Cu2InAlO4(010) surface in No. 12, thickness t = 4.6 Å; GGA-PBE; VBM depth below vacuum 4.6 eV
PbAl2HfO6(11-20) surface in No. 164, thickness t = 5.2 Å; HSE; VBM depth below vacuum 5.5 eV
Al4AsSb3 in R3m, (11-20) surface, 8.5 Å film; HSE; VBM depth below vacuum 5.4 eV
Sc2AlN3(001) surface in No. 71, thickness t = 9.2 Å; vdW-DF2; VBM depth below vacuum 3.4 eV
1T-HfSe2 in No. 164, sheet, 4-layer; DFT-LDA; VBM depth below vacuum 5.5 eV
Ga3P2As(11-20) surface in No. 156, thickness t = 5.8 Å; HSE06@PBE; VBM depth below vacuum 5.6 eV
GeSe2, neutral selenium antisite on the germanium site in a sheet, calculated in a cell of 36 atoms; PBE+D3(BJ); VBM depth below vacuum 4.9 eV
Al3As2Sb(11-20) surface in No. 156, thickness t = 6.3 Å; GGA-PBE; VBM depth below vacuum 5.1 eV
Al5InN6(010) surface in No. 12, thickness t = 13.3 Å; r²SCAN; VBM depth below vacuum 4.5 eV
scheelite-type AgReO4(001) surface, thickness t = 8.5 Å; r²SCAN; VBM depth below vacuum 7.4 eV
alpha-quartz SiO2(10-10) surface in No. 154, thickness t = 11.4 Å; GGA-PBEsol; VBM depth below vacuum 7.4 eV; vs measured: SiO2 (amorphous): ionisation energy 9.4 eV
wurtzite InN in P63mc, (11-20) surface, 7.1 Å film; RPBE; VBM depth below vacuum 5.2 eV
CdCl2 in No. 166, sheet, 2-layer; r²SCAN; VBM depth below vacuum 8.4 eV
β-Y2Si2O7 in C2/m, (110) surface, 5.4 Å film; vdW-DF-cx; VBM depth below vacuum 6.0 eV
4H-SiC(10-10) surface in No. 186, H-terminated 10.7 Å slab; GGA-PBEsol; VBM depth below vacuum 5.0 eV
Mg2SnO4(100) surface in No. 55, thickness t = 7.8 Å; HSE06@PBE; VBM depth below vacuum 7.9 eV
rutile TiO2(110) surface in No. 136, thickness t = 6.5 Å; GGA-PBEsol; VBM depth below vacuum 7.5 eV; vs measured: ionisation energy 8.2 eV ((110) face)
1T-SnSe2 in P-3m1, sheet, 1 layer; PBEsol+D3(BJ); VBM depth below vacuum 6.0 eV
B1 SrO(110) surface, thickness t = 5.4 Å; GGA-PBEsol; VBM depth below vacuum 2.9 eV
MgS2(11-20) surface in No. 166, thickness t = 7.9 Å; vdW-DF-cx; VBM depth below vacuum 5.1 eV
rock salt NaBr(001) surface, thickness t = 9.1 Å; LDA+SOC; VBM depth below vacuum 6.4 eV
Hf2ZrSe6 in No. 12, sheet, 3-layer; PBE+D3(BJ); VBM depth below vacuum 5.4 eV
CdTiCl6, sheet; HSE03; VBM depth below vacuum 8.6 eV
Ga2O3, (100) film, about 12 Å thick, with In for the outermost Ga; RPBE; VBM depth below vacuum 6.7 eV
Al2GaAs3 in Imm2, (010) surface, 18.3 Å film; GGA-PBEsol; VBM depth below vacuum 5.2 eV
alpha-PbO2-type SnO2(001) surface in No. 60, thickness t = 7.9 Å; GGA-PBE; VBM depth below vacuum 7.1 eV; vs measured: SnO2 (P42/mnm): ionisation energy 7.9 eV
α-MoO3 in No. 62, sheet, 2-layer; optB88-vdW; VBM depth below vacuum 8.7 eV; vs measured: MoO3 (Pnma): ionisation energy 9.5 eV
B2 KCl(110) surface, thickness t = 7.9 Å; DFT-LDA; VBM depth below vacuum 5.7 eV; vs measured: KCl (Fm-3m): ionisation energy 8.72 eV (photoelectric threshold)
BaSeS in Cc, (010) surface, 4.8 Å film; PBE+D3(BJ); VBM depth below vacuum 5.4 eV
BiSbTe3, sheet; HSE06@PBE; VBM depth below vacuum 5.4 eV
wurtzite HgTe(11-20) surface, thickness t = 11.5 Å; HSE; VBM depth below vacuum 5.4 eV; vs measured: HgTe (F-43m): ionisation energy 5.5 eV (photoelectric threshold)
Hf3S4Se2, sheet; r²SCAN (remark: doubtful); VBM depth below vacuum 6.2 eV